Computed values

According to r²SCAN, Bi3Ta2N3O4 [I-4m2] has a crystallographic density Dx of 11.02 g/cm3, a mean nearest-neighbour (NN) spacing of 2.156 Å, a unit cell dimension a of 3.794 Å, a c-axis length of 22.92 Å and a mean first-shell distance at the Bi site of 2.788 Å. According to PBE, Sc2Ba2CuO6 [I4/mmm] has a crystallographic density Dx of 5.230 g/cm3, a mean nearest-neighbour (NN) spacing of 2.070 Å, a unit cell dimension a of 3.678 Å, a c-axis length of 24.60 Å and a mean distance between the scandium site and the 2 closest atoms of 1.996 Å. At the LDA level, ordered In0.5Ga0.5As [Pmn21] shows a crystallographic density Dx of 5.641 g/cm3, a mean nearest-neighbour (NN) spacing of 2.470 Å, a unit cell dimension a of 4.094 Å, a b of 7.135 Å, a c-axis length of 6.739 Å and a mean distance between the arsenic site and the 4 closest atoms of 2.522 Å. According to r²SCAN, TaMo [I41/amd] has a crystallographic density Dx of 13.75 g/cm3, a mean nearest-neighbour (NN) spacing of 2.790 Å, a unit cell dimension a of 6.448 Å and a c-axis length of 6.432 Å. At the PBE level, TiOS [Cmmm] shows a crystallographic density Dx of 3.675 g/cm3, a mean nearest-neighbour (NN) spacing of 2.115 Å, a unit cell dimension a of 6.623 Å, a b of 8.610 Å, a c-axis length of 3.040 Å and a mean first-shell distance at the Ti site of 2.124 Å. According to PBEsol, Hg2Mg2S3Se [P3m1] has a crystallographic density Dx of 5.220 g/cm3, a mean nearest-neighbour (NN) spacing of 2.509 Å, a unit cell dimension a of 4.145 Å, a c-axis length of 13.36 Å and a mean distance between the magnesium site and the 4 closest atoms of 2.490 Å. According to PBEsol, Ba2TiSnO6 [Fm-3m] ((001) in-plane biaxial strain of -2.4%) has a crystallographic density Dx of 6.943 g/cm3, a mean nearest-neighbour (NN) spacing of 2.125 Å, a shortest bond length from O to its first coordination sphere of 1.923 Å, a maximum first-shell O–neighbour separation r_max of 2.108 Å and a strain perpendicular to the (001) plane of 1.736 %. At the PBEsol level, Mg3SeTe2 [I-4m2] shows a crystallographic density Dx of 3.659 g/cm3, a mean nearest-neighbour (NN) spacing of 2.690 Å, a unit cell dimension a of 4.448 Å, a c-axis length of 18.68 Å and a mean distance between the magnesium site and the 4 closest atoms of 2.717 Å. At the PBE level, ideal β-cristobalite SiO2 (uniaxially strained by -2.4% along [001]) shows a crystallographic density Dx of 1.928 g/cm3, a mean nearest-neighbour (NN) spacing of 1.614 Å, a shortest bond length from O to its first coordination sphere of 1.614 Å, a maximum first-shell O–neighbour separation r_max of 1.614 Å and a mean strain normal to the load axis of 0.981 %. In experiments on unstrained SiO2 (β-cristobalite (high), Fd-3m), the density is 2.2 g/cm³ (high-temperature phase). At the PBE level, ScGa2AlN4 [Pm] shows a crystallographic density Dx of 4.559 g/cm3, a mean nearest-neighbour (NN) spacing of 1.947 Å, a unit cell dimension a of 5.683 Å, a b of 3.269 Å, a c-axis length of 10.48 Å and an angle β between the conventional lattice vectors a and c of 90.18 degrees. According to PBEsol, ScBP2 [Amm2] has a crystallographic density Dx of 3.159 g/cm3, a mean nearest-neighbour (NN) spacing of 2.039 Å, a unit cell dimension a of 16.96 Å, a b of 5.425 Å, a c-axis length of 5.381 Å and a mean first-shell distance at the P site of 1.905 Å. According to PBE, MnCoB2 [Pmn21] has a crystallographic density Dx of 6.994 g/cm3, a mean nearest-neighbour (NN) spacing of 1.968 Å, a unit cell dimension a of 3.022 Å, a b of 5.307 Å, a c-axis length of 4.012 Å and a mean distance between the manganese site and the 7 closest atoms of 2.172 Å. According to PBEsol, Mg5S4Se [R3m] has a crystallographic density Dx of 2.352 g/cm3, a mean nearest-neighbour (NN) spacing of 2.456 Å, a unit cell dimension a of 4.044 Å, a c-axis length of 49.17 Å and a mean distance between the magnesium site and the 4 closest atoms of 2.471 Å. According to PBEsol, VNbO4 [I-4m2] (antiferromagnetic order between adjacent (101) planes) has a crystallographic density Dx of 4.888 g/cm3 and a mean nearest-neighbour (NN) spacing of 1.965 Å. At the PBEsol level, ordered ZrSi0.5Ge0.5 [Pmmm] shows a crystallographic density Dx of 6.487 g/cm3, a mean nearest-neighbour (NN) spacing of 2.736 Å, a unit cell dimension a of 3.817 Å, a b of 3.921 Å, a c-axis length of 4.843 Å and a mean distance between the zirconium site and the 12 closest atoms of 2.978 Å. According to PBEsol, wurtzite InAs [P63mc] has a crystallographic density Dx of 5.576 g/cm3, a mean nearest-neighbour (NN) spacing of 2.636 Å, a unit cell dimension a of 4.298 Å, a c-axis length of 7.063 Å and a mean distance between the indium site and the 4 closest atoms of 2.638 Å. Experiment gives it a = 4.274 Å (wurtzite). Experiment gives InAs (zincblende, F-43m) a density of 5.67 g/cm³ (300 K). According to r²SCAN, ThCoZn4 [Cmcm] has a crystallographic density Dx of 8.898 g/cm3, a mean nearest-neighbour (NN) spacing of 2.560 Å, a unit cell dimension a of 3.989 Å, a b of 15.10 Å, a c-axis length of 6.845 Å and a mean first-shell distance at the Zn site of 2.834 Å. According to PBE, ordered Cd0.5Hg0.5Te [P-6m2] (relaxed from orthorhombic Amm2) has a crystallographic density Dx of 6.540 g/cm3, a mean nearest-neighbour (NN) spacing of 2.832 Å, a unit cell dimension a of 4.905 Å, a c-axis length of 6.925 Å and a shortest interatomic distance involving Hg of 2.832 Å. At the PBE+D3(BJ) level, HfNbSe4 [C2/m] shows a crystallographic density Dx of 7.312 g/cm3, a mean nearest-neighbour (NN) spacing of 2.617 Å, a unit cell dimension a of 13.60 Å, a b of 3.554 Å, a c-axis length of 6.189 Å and an angle β between the conventional lattice vectors a and c of 116.9 degrees. According to PBEsol, ordered CdS0.75Se0.25 [P3m1] has a crystallographic density Dx of 5.059 g/cm3, a mean nearest-neighbour (NN) spacing of 2.539 Å, a unit cell dimension a of 4.171 Å, a c-axis length of 13.61 Å and a mean distance between the cadmium site and the 4 closest atoms of 2.554 Å. At the r²SCAN level, TiMoAl6 [Cmmm] shows a crystallographic density Dx of 4.197 g/cm3, a mean nearest-neighbour (NN) spacing of 2.679 Å, a unit cell dimension a of 5.361 Å, a b of 8.411 Å, a c-axis length of 5.364 Å and a mean distance between the molybdenum site and the 12 closest atoms of 2.782 Å. At the PBEsol level, HfSb [Pm-3m] shows a crystallographic density Dx of 11.60 g/cm3, a mean nearest-neighbour (NN) spacing of 3.034 Å, a unit cell dimension a of 3.503 Å and a mean distance between the antimony site and the 8 closest atoms of 3.034 Å. According to rVV10, In4TeSeS2 [P3m1] has a crystallographic density Dx of 4.982 g/cm3, a mean nearest-neighbour (NN) spacing of 2.689 Å, a unit cell dimension a of 4.119 Å, a c-axis length of 16.55 Å and a mean distance between the indium site and the 4 closest atoms of 2.727 Å. According to PBE+D3(BJ), SnCuO2 [P4mm] (remark: doubtful) has a crystallographic density Dx of 5.723 g/cm3 and a c-axis length of 4.225 Å. According to PBE+D3(BJ), WZrS2Te2 [P-6m2] has a crystallographic density Dx of 7.260 g/cm3, a mean nearest-neighbour (NN) spacing of 2.650 Å, a unit cell dimension a of 3.521 Å, a c-axis length of 12.66 Å and a mean distance between the zirconium site and the 6 closest atoms of 2.571 Å. At the PBE level, VNb2CN2 [I4mm] shows a crystallographic density Dx of 7.362 g/cm3, a mean nearest-neighbour (NN) spacing of 2.116 Å, a unit cell dimension a of 3.098 Å, a c-axis length of 13.01 Å and a mean distance between the vanadium site and the 6 closest atoms of 2.165 Å. According to PBEsol, L10 PdFe [P4/mmm] (spins alternating (110) planes) has a crystallographic density Dx of 10.23 g/cm3 and a mean nearest-neighbour (NN) spacing of 2.616 Å. At the PBE level, Nd2FeO4 [I4/mmm] shows a crystallographic density Dx of 7.472 g/cm3, a mean nearest-neighbour (NN) spacing of 2.117 Å, a unit cell dimension a of 3.767 Å, a c-axis length of 12.79 Å and a mean distance between the iron site and the 4 closest atoms of 1.884 Å. According to PBEsol, cubic VN has a crystallographic density Dx of 6.370 g/cm3, a mean nearest-neighbour (NN) spacing of 2.038 Å, a unit cell dimension a of 4.076 Å and a mean distance between the vanadium site and the 6 closest atoms of 2.038 Å. When it is measured, the density is 6.13 g/cm³ (298 K) and a = 4.136 Å (powder X-ray diffraction). At the PBE level, Mn [Im-3m] (remark: not the ground state) shows a crystallographic density Dx of 8.343 g/cm3, a mean nearest-neighbour (NN) spacing of 2.422 Å, a unit cell dimension a of 2.796 Å and a mean distance between the manganese site and the 8 closest atoms of 2.422 Å. In the lab, Mn (cubic (complex), I-43m) shows a density of 7.44 g/cm³ (295 K). According to PBE+D3(BJ), GaSbSTe2 [R3m] has a crystallographic density Dx of 6.125 g/cm3, a mean nearest-neighbour (NN) spacing of 2.794 Å, a unit cell dimension a of 4.002 Å, a c-axis length of 28.08 Å and a mean distance between the gallium site and the 6 closest atoms of 2.737 Å. According to LDA, InSc2N3 [P3m1] has a crystallographic density Dx of 4.813 g/cm3, a mean nearest-neighbour (NN) spacing of 2.079 Å, a unit cell dimension a of 3.436 Å, a c-axis length of 8.324 Å and a mean distance between the scandium site and the 4 closest atoms of 2.080 Å.